Formula  Symmetry  Case  Theory  Remark  Result  experimental value
C5 Si4 Ti1  R3m, rhombohedral  -  GFN1-xTB (tight binding)  -  electron band mass 1.43 m₀  -
LiLa2RuO6  P21/c  -  vdW-DF2  doubtful  mh* (harmonic average over directions) 2.425 m₀  -
tin lead germanide SnPbGe₂  P4̄m2, tetragonal  -1.5% biaxial strain in the (110) plane, other dimensions held  DFT-PBEsol  doubtful  DOS near EF (about ±0.2 eV) 0.093 states/eV per atom  -
NbW₂ intermetallic  I4/mmm, tetragonal  +1.6% biaxial strain in the (001) plane  DFT-r2SCAN  -  DOS near EF (about ±0.2 eV) 0.403 states/eV per atom  -
MgHfBi₂ intermetallic  R3̄m, rhombohedral  -  PET-OMAD-S (machine-learned potential)  -  K0 57 GPa  -
C1 In2 K1 P1  P4mm, tetragonal  -  DFT-PBE  -  lowest zone-center optical phonon frequency (negative if imaginary) 58.82 1/cm  -
CoCuAl₂ intermetallic  P4mm, tetragonal  -  DFT (LDA)  -  calculated bandgap energy 0.0 eV  -
Ba2SrSn3O9  P4/mmm  -  DFT-PBE  -  mean atomic volume 14 Å³ per atom  -
GaAlBP3  C2221  on the lattice of GaAlBAs3  WC  -  calculated bandgap energy 1.3 eV  -
rock-salt titanium nitride  Fm3̄m, cubic  -  DFT-PBE  -  K0 278 GPa  bulk modulus = 270 GPa (polycrystal, 298 K)
gallium phosphide (GaP)  R3̄m, rhombohedral  -  DFT-PBEsol  -  lattice parameter along the a axis 3.828 angstrom; c-axis lattice parameter 19.07 angstrom; D_calc 4.147 g/cm3; average nearest-neighbor distance 2.286 angstrom; shortest bond length from Ga to its first coordination sphere 2.368 angstrom; longest Ga bond length in the first coordination shell 2.448 angstrom  GaP (cubic, F-43m): density = 4.138 g/cm³ (300 K)
ordered Ba₀.₅Ca₀.₅F₂  R3̄m, rhombohedral  +2% biaxial strain in the (0001) plane, other dimensions held  AM05  -  calculated Eg^dir 6.455 eV  -
FeSn2  Fmmm  -1% uniaxial strain along [001]  DFT-PBEsol  -  DOS near EF (about ±0.4 eV) 0.548 states/eV per atom; largest on-site spin moment 1.632 μB; energy relative to the unstrained structure 1.127 meV atom⁻¹; uniaxial stress (tension positive) -1.969 GPa  unstrained FeSn2 (C16 (CuAl2 type), I4/mcm): ordered moment = 1.64 μB (for Fe, 5 K)
ordered In₀.₇₅Ga₀.₂₅Se  -  freestanding sheet, +4.8% uniaxial strain in its plane, at right angles to a shortest lattice vector  MS2  -  VBM depth below vacuum 6.0 eV  -
C1 Nb1 S1 Y1  R3m, rhombohedral  at 3 GPa  DFT-r2SCAN  -  mean atomic volume 16 Å³ per atom  -
barium chromium antimonide BaCrSb₂  I4/mmm, tetragonal  +2.4% uniaxial strain along [100], other dimensions held  DFT-PBE  -  DOS near EF (about ±0.2 eV) 0.788 states/eV per atom; largest on-site spin moment 3.318 μB; energy relative to the unstrained structure 3.044 meV atom⁻¹; uniaxial stress (tension positive) 1.397 GPa  -
lanthanum cadmium molybdenum oxide La₂CdMoO₆  R3̄, rhombohedral  -3% biaxial strain in the (0001) plane  DFT-PBEsol  doubtful  energy relative to the unstrained structure 22.39 meV atom⁻¹  -
C1 Lu1 Re2 Si1  Cmcm, orthorhombic  -  SevenNet-l3i5 (machine-learned potential)  -  lowest zone-center optical phonon frequency (negative if imaginary) 41.59 1/cm  -
α′-CoFe  -  -  WC  -  net magnetization 2.2 μB per atom  saturation moment per atom = 2.5 μB (0 K)
magnesium cadmium zinc oxide MgCdZnO₃  P3m1, trigonal  +2% biaxial strain in the (11-20) plane  DFT (LDA)  -  mean atomic volume 11 Å³ per atom  -
ordered Sc₀.₂₅In₀.₇₅N  P3m1, trigonal  +1.6% biaxial strain in the (0001) plane  DFT-PBE  -  energy relative to the unstrained structure 5.374 meV atom⁻¹; average in-plane normal stress (+ tensile, − compressive) 3.447 GPa  -
As3 B2 In2 P1  R3m, rhombohedral  -  DFT (LDA)  -  D_calc 5.479 g/cm3; average nearest-neighbor distance 2.196 angstrom; lattice parameter along the a axis 3.702 angstrom; c-axis lattice parameter 38.84 angstrom; mean bond length between the B site and its 4 nearest neighbours 2.171 angstrom  -
diamond (carbon)  -  -  MS2  -  mean atomic volume 6 Å³ per atom  volume = 5.67 Å³/atom (diffraction)
ScB7N8  Cm  +1% uniaxial strain along [010]  PBE+D3(BJ)  -  mean atomic volume 9 Å³ per atom  -
sellaite (magnesium fluoride)  -  -1% biaxial strain in the (001) plane  GW (G0W0@PBE)  -  calculated Eg^dir 11.25 eV  unstrained MgF2 (P42/mnm): band gap = 12.4 eV (reflectance)
InAl3N4  P3m1  at 2 GPa  DFT-HSE06  -  calculated Eg^dir 2.577 eV  -
Hf1 S6 Se2 Sn3  Cm, monoclinic  -  MACE-MPA-0 (machine-learned potential)  without LO-TO splitting  highest-frequency Γ mode without LO–TO splitting 308 1/cm  -
aluminum niobate (AlNbO₄)  Cmmm, orthorhombic  -1% biaxial strain in the (001) plane  rSCAN  -  mh* (harmonic average over directions) 1.641 m₀  -
rhodium disulfide (RhS₂)  Pa3̄, cubic  -  DFT-r2SCAN  -  DOS near EF (about ±0.4 eV) 0.702 states/eV per atom  -
SnCSi6  R3m  -  DFT (LDA)  -  lowest zone-center optical phonon frequency (negative if imaginary) 104.2 1/cm  -
Mn₂Cu₃ intermetallic  C2/m, monoclinic  +1% biaxial strain in the (001) plane  DFT-PBEsol  -  net magnetization 1.3 μB per atom  -
silver aluminum platinum oxide AgAlPt₃O₈  R3m, rhombohedral  +1% biaxial strain in the (0001) plane  DFT-PBEsol  -  calculated Eg^dir 1.109 eV  -